{"compound": "Ga5InSe2S4", "space_group": "No. 8", "system": "Se-site Te (site 2 of 2), substitution level 1/6", "method": "HSE06+D3(BJ)", "calculated largest E_g near the Fermi energy [eV]": 1.959, "calculated energy gap between occupied and unoccupied states [eV]": 1.959}
{"compound": "Hg3CdSTe3", "space_group": "No. 38", "system": "Cd-site Zn, substitution level 1/4", "method": "PBEsol0", "remark": "doubtful", "calculated largest E_g near the Fermi energy [eV]": 0.594, "calculated energy gap between occupied and unoccupied states [eV]": 0.594}
{"compound": "wurtzstannite CZTS", "system": "Zn-site Ag, substitution level 1/4", "method": "r²SCAN", "calculated largest E_g near the Fermi energy [eV]": 0.452, "calculated energy gap between occupied and unoccupied states [eV]": 0.000}
{"compound": "Bi2LaLi2Na", "space_group": "No. 12", "method": "PBEsol+D3(BJ)", "calculated largest E_g near the Fermi energy [eV]": 0.209, "calculated energy gap between occupied and unoccupied states [eV]": 0.209}
{"compound": "Se2S", "space_group": "No. 5", "system": "S-site Te, substitution level 1/18", "method": "DSH", "calculated largest E_g near the Fermi energy [eV]": 2.265, "calculated energy gap between occupied and unoccupied states [eV]": 2.265}
{"compound": "stannite SnHgCu2Se4", "space_group": "No. 121", "system": "Sn-site Ru, substitution level 1/5", "lab value": "undoped SnHgCu2Se4 (stannite, I-42m): band gap = 0.17 eV (300 K, direct)", "method": "HSE", "calculated largest E_g near the Fermi energy [eV]": 0.726, "calculated energy gap between occupied and unoccupied states [eV]": 0.726, "total magnetic moment per cell [μB]": 0.000, "maximum spin magnetic moment on a single atom [μB]": 0.002}
{"compound": "Cs2TeCl4I2", "space_group": "I4/mmm", "system": "neutral I-on-Te antisite, 36-atom cell", "method": "DD-r²SCANH", "calculated largest E_g near the Fermi energy [eV]": 1.885, "calculated energy gap between occupied and unoccupied states [eV]": 1.885, "total magnetic moment per cell [μB]": 1, "maximum spin magnetic moment on a single atom [μB]": 0.272}
{"compound": "Al2NP", "space_group": "Cm", "system": "Si substituting for P (site 1 of 2), 1 in 8", "method": "HSE", "calculated largest E_g near the Fermi energy [eV]": 0.589, "calculated energy gap between occupied and unoccupied states [eV]": 0.000}
{"compound": "GaSc3N4", "space_group": "No. 12", "system": "neutral Ga vacancy defect, calculated in a cell of 32 atoms", "method": "SCAN+rVV10", "remark": "doubtful: the moment doesn't fit the electron count, so bands are partly filled on this k-mesh", "calculated largest E_g near the Fermi energy [eV]": 1.065, "calculated energy gap between occupied and unoccupied states [eV]": 0.000}
{"compound": "ordered spinel Al5LiO8", "method": "PBE0-1/3", "calculated largest E_g near the Fermi energy [eV]": 9.075, "calculated energy gap between occupied and unoccupied states [eV]": 9.075}
{"compound": "CrNaRb2Cl6", "space_group": "No. 225", "method": "B3LYP", "calculated largest E_g near the Fermi energy [eV]": 4.066, "calculated energy gap between occupied and unoccupied states [eV]": 4.066, "maximum spin magnetic moment on a single atom [μB]": 2.703}
{"compound": "orthorhombic barium disilicide", "space_group": "No. 62", "system": "Si-site Cl (site 1 of 3), 3.12% Cl doping", "lab value": "undoped BaSi2 (Pnma): band gap = 1.3 eV", "method": "HSE", "calculated largest E_g near the Fermi energy [eV]": 0.740, "calculated energy gap between occupied and unoccupied states [eV]": 0.740, "total magnetic moment per cell [μB]": 1, "maximum spin magnetic moment on a single atom [μB]": 0.118}
{"compound": "zircon scandium vanadate", "system": "Sc-site Sb, substitution level 1/6", "lab value": "undoped ScVO4 (I41/amd): optical gap = 3.49 eV (77 K, lowest band of the luminescence excitation spectrum)", "method": "PBE0", "calculated largest E_g near the Fermi energy [eV]": 3.381, "calculated energy gap between occupied and unoccupied states [eV]": 3.381}
{"compound": "NbLa2NaO6", "space_group": "No. 146", "system": "neutral La vacancy defect (site 2 of 2), calculated in a cell of 30 atoms", "method": "HSE", "calculated largest E_g near the Fermi energy [eV]": 2.262, "calculated energy gap between occupied and unoccupied states [eV]": 1.610, "total magnetic moment per cell [μB]": 3, "maximum spin magnetic moment on a single atom [μB]": 0.820}
{"compound": "ZnCd3Se3Te", "space_group": "No. 6", "system": "Zn-site In, substitution level 1/4", "method": "HSE", "calculated largest E_g near the Fermi energy [eV]": 1.351, "calculated energy gap between occupied and unoccupied states [eV]": 0.000}
{"compound": "AlIn5P4As2", "space_group": "No. 115", "method": "DD-RSH-CAM", "calculated largest E_g near the Fermi energy [eV]": 1.222, "calculated energy gap between occupied and unoccupied states [eV]": 1.222}
{"compound": "SrAuO2", "space_group": "C2/m", "system": "neutral Sr vacancy, 24-atom cell", "method": "HSE", "calculated largest E_g near the Fermi energy [eV]": 2.960, "calculated energy gap between occupied and unoccupied states [eV]": 0.000}
{"compound": "K3NaCu2As2", "space_group": "Pm", "system": "neutral Na vacancy, 32-atom cell", "method": "r²SCAN+D3(BJ)-ATM", "calculated largest E_g near the Fermi energy [eV]": 1.297, "calculated energy gap between occupied and unoccupied states [eV]": 0.000}
{"compound": "monoclinic BaCO3", "space_group": "P21/m", "method": "GW (G0W0@HSE06)", "calculated largest E_g near the Fermi energy [eV]": 7.078, "calculated energy gap between occupied and unoccupied states [eV]": 7.078}
{"compound": "Cu2Sc6O", "space_group": "No. 14", "system": "Cu-site Li, substitution level 1/8", "method": "PBE0", "calculated largest E_g near the Fermi energy [eV]": 0.726, "calculated energy gap between occupied and unoccupied states [eV]": 0.726}
{"compound": "orthorhombic strontium stannate", "space_group": "No. 62", "lab value": "band gap = 3.9 eV (powder, 295 K, UV-Vis-NIR reflectance)", "method": "vdW-DF", "calculated largest E_g near the Fermi energy [eV]": 1.972, "calculated energy gap between occupied and unoccupied states [eV]": 1.972}
{"compound": "InAsO4", "space_group": "Cmcm", "system": "neutral As vacancy, 36-atom cell", "method": "r²SCAN+D3(BJ)", "calculated largest E_g near the Fermi energy [eV]": 0.756, "calculated energy gap between occupied and unoccupied states [eV]": 0.756}
{"compound": "H2NiC2N4", "space_group": "Pnnm", "system": "Bi substituting for Ni, 1 in 4", "method": "PBEsol+SOC", "remark": "doubtful", "calculated largest E_g near the Fermi energy [eV]": 0.749}
{"compound": "GeHfO3", "space_group": "R3m", "system": "Zr substituting for Hf, 1 in 9", "method": "GAM", "calculated largest E_g near the Fermi energy [eV]": 3.684, "calculated energy gap between occupied and unoccupied states [eV]": 3.684}
{"compound": "InAg2NaCl6", "space_group": "No. 146", "system": "In-site Pb, substitution level 1/4", "method": "r²SCAN", "calculated largest E_g near the Fermi energy [eV]": 2.268, "calculated energy gap between occupied and unoccupied states [eV]": 0.000}
{"compound": "CaBa2F6", "space_group": "No. 71", "system": "Ba-site Cs, substitution level 1/8", "method": "DD-r²SCANH", "calculated largest E_g near the Fermi energy [eV]": 8.962, "calculated energy gap between occupied and unoccupied states [eV]": 1.399, "total magnetic moment per cell [μB]": 1, "maximum spin magnetic moment on a single atom [μB]": 0.344}
{"compound": "sanmartinite (zinc tungstate)", "system": "W-site Zr, substitution level 1/8", "method": "DSH", "calculated largest E_g near the Fermi energy [eV]": 2.818, "calculated energy gap between occupied and unoccupied states [eV]": 2.005, "total magnetic moment per cell [μB]": 2, "maximum spin magnetic moment on a single atom [μB]": 0.798}
{"compound": "ScCaAsO", "space_group": "No. 51", "system": "neutral As-on-Sc antisite defect, calculated in a cell of 32 atoms", "method": "vdW-DF-cx", "calculated largest E_g near the Fermi energy [eV]": 0.361, "calculated energy gap between occupied and unoccupied states [eV]": 0.361}
{"compound": "Zn3MgSi2O8", "space_group": "No. 5", "system": "neutral Li interstitial, calculated in a cell of 28 atoms", "method": "HSE", "calculated largest E_g near the Fermi energy [eV]": 4.552, "calculated energy gap between occupied and unoccupied states [eV]": 0.000}
{"compound": "AlGa2AsSb2", "space_group": "No. 6", "system": "Ga-site Sn (site 3 of 4), substitution level 1/8", "method": "HSE", "calculated largest E_g near the Fermi energy [eV]": 0.429, "calculated energy gap between occupied and unoccupied states [eV]": 0.000}
{"compound": "trigonal silver fulminate (AgNCO)", "space_group": "R-3", "system": "Se substituting for O, 1 in 6", "method": "PBEsol+D3(BJ)", "calculated largest E_g near the Fermi energy [eV]": 1.940, "calculated energy gap between occupied and unoccupied states [eV]": 1.940}
{"compound": "InCd3ScO6", "space_group": "No. 160", "system": "Cd-site Zn (site 2 of 3), substitution level 1/12", "method": "HSE", "calculated largest E_g near the Fermi energy [eV]": 1.892, "calculated energy gap between occupied and unoccupied states [eV]": 1.892}